Simulation summary

compound & symmetry & system & functional & remark & result & measured \\
\hline
Nb3Ni2 & I4/mmm & - & PBEsol & - & ΔEf -0.13 eV atom⁻¹ & - \\
SrCa4CdS6 & C2/m & - & PBEsol & doubtful & electron effective mass m* 0.45 m₀ & - \\
HfZrTiS6 & P3m1 & +0.75% uniaxial strain parallel to [11-20] & HSE06+D3(BJ) & doubtful & atomic volume 20.3 A^3/atom & - \\
AuNO3 & R3c & in the unit cell of AgNO3 & HSE12s & doubtful: a control may not isolate what it is meant to, or may not be quite as described & theoretical smallest direct gap 2.412 eV & - \\
Ti7Ge & Pm-3 & - & PET-OMat-S (machine-learned potential) & - & ΔEf -0.16 eV atom⁻¹ & - \\
YCu3B2 & P6/mmm & - & r²SCAN & - & calculated density 6.994 g cm⁻³; ⟨dNN⟩ 2.301 Å; lattice parameter a 5.051 Å; lattice parameter c 3.236 Å; mean Cu-site bond distance (CN = 4) 2.178 Å & - \\
BaNa2HfSe3S & Cm & - & MACE-MPA-0 (machine-learned potential) & - & lowest Γ-point phonon frequency excluding acoustic modes (imaginary reported as negative) 46.00 cm^-1 & - \\
LiZnBiF6 & P3 & - & r²SCAN+D3(BJ)+SOC & - & theoretical VBM–CBM gap 4.49 eV & - \\
Sr2PdZn & R3m & - & PET-OMat-S (machine-learned potential) & - & atomic volume 35.7 A^3/atom & - \\
Mg2SeCl2 & P-3m1 & - & rev-vdW-DF2 & - & K0 30 GPa & - \\
MoAl2Cu & P4/mmm & - & PBEsol & - & calculated density 6.354 g cm⁻³; ⟨dNN⟩ 2.628 Å; lattice parameter a 2.725 Å; lattice parameter c 7.511 Å; mean Al-site bond distance (CN = 12) 2.703 Å & - \\
ScAlN2 & R-3m & external pressure of 4 GPa & CHGNet 0.3.0+D3(BJ) (machine-learned potential) & - & atomic volume 9.4 A^3/atom & - \\
RbPBr6 & C2/m & - & r²SCAN+D3(BJ) & - & theoretical smallest direct gap 0.944 eV & - \\
AgCuSn & Amm2 & - & PBEsol & - & N(E) within ~0.2 eV of EF 0.328 states/eV per atom; Fermi-surface average of vF 9.676 10⁵ m/s; isotropically averaged Drude plasma energy 7.593 eV; direction-averaged ρλ 9.879 10⁻¹⁶ Ω m² & - \\
CaCd2Sb2 & P-3m1 & external pressure of 4 GPa & PET-OMAD-S (machine-learned potential) & doubtful & κl,avg (300 K) 1.841 W m-1 K-1; κL (⊥ c, 300 K) 1.928 W m-1 K-1; lattice contribution to the c-axis thermal conductivity at 300 K 1.669 W m-1 K-1; κl,avg (300 K, no isotope scattering) 1.849 W m-1 K-1 & CaCd2Sb2 (P-3m1) at ambient pressure: thermal conductivity 1.06 W/(m K) (295 K, less the electrons' part, measured total less a negligible Wiedemann-Franz part) \\
Mg2Cd3S2Te3 & Imm2 & - & PBEsol & - & K0 45 GPa & - \\
Be2Cd3Se5 & R3m & on the lattice of Be2Zn3Se5 & HSE06 & without LO-TO splitting & highest Γ-point phonon frequency 636 cm^-1 & - \\
Sn3S2BrCl & Cm & - & PBEsol & - & calculated density 4.241 g cm⁻³; ⟨dNN⟩ 2.727 Å; lattice parameter a 13.43 Å; lattice constant b 4.083 Å; mean Sn-site bond distance (CN = 6) 2.926 Å & - \\
gamma-MoC & - & +2% (0001) biaxial strain & LDA & - & lowest Γ-point phonon frequency excluding acoustic modes (imaginary reported as negative) 541.7 cm^-1 & - \\
VMn2Al & Fm-3m & - & r²SCAN & doubtful; without LO-TO splitting & highest Γ-point phonon frequency 332 cm^-1 & - \\
CdAlSbSe & R3m & (0001) in-plane biaxial strain of -3.6%, no out-of-plane cell relaxation & PBEsol & - & E_strain 31.64 meV/atom; average of the two in-plane principal stresses (tension taken as positive) -5.170 GPa & - \\
wurtzite ZnTe & P63mc & +1.2% (0001) biaxial strain & HSE06 & - & theoretical smallest direct gap 2.215 eV & ZnTe (P63mc): band gap 2.3 eV (nanostructure, micro-photoluminescence of single nanowires at room temperature) \\
HfTi2Fe3Al6 & Imm2 & - & PET-OMat-S (machine-learned potential) & - & ΔEf -0.34 eV atom⁻¹ & - \\
B5P3AsSb & R3m & +3.6% shear deformation between [1-100] and [0001] & PBE0 & - & theoretical smallest direct gap 3.151 eV; E_strain 6.714 meV/atom; shear stress τ 4.484 GPa & - \\
AuAg3 & I4/mmm & (001) in-plane biaxial strain of -3%, no out-of-plane cell relaxation & r²SCAN & - & N(E) within ~0.2 eV of EF 0.240 states/eV per atom; Fermi-surface average of vF 13.76 10⁵ m/s; E_strain 26.44 meV/atom; average of the two in-plane principal stresses (tension taken as positive) -8.886 GPa & - \\
BaMgAg2V2O8 & P-3 & - & PBEsol & - & Voigt–Reuss–Hill shear modulus 33.38 GPa; E_Hill 89.37 GPa; elastic stiffness coefficient c11 158.5 GPa; elastic stiffness coefficient c12 89.46 GPa; elastic stiffness coefficient c13 60.94 GPa & - \\
Ag2Pt5 & I4/mmm & - & PBEsol & - & atomic volume 15.4 A^3/atom & - \\
GeSn & Pmna & - & HISS & - & N(E) within ~0.2 eV of EF 0.014 states/eV per atom & - \\
hexagonal Li3P & P63/mmc & - & PET-OMAD-S (machine-learned potential) & - & elastic stiffness coefficient c44 23.70 GPa; Poisson's ratio (Hill) 0.166; aggregate compressional wave velocity VP 7.542 km s⁻¹; polycrystalline transverse sound velocity 4.772 km s⁻¹; elastic-constant Debye temperature TD 643.5 K & - \\
MgRuGa & Pmmm & - & HISS & - & K0 115 GPa & - \\
Ba2Zn2GePb & Amm2 & - & SG4 & - & atomic volume 29.3 A^3/atom & - \\
Sr2EuAl & P4mm & - & HSE06 & without LO-TO splitting & highest Γ-point phonon frequency 176 cm^-1 & - \\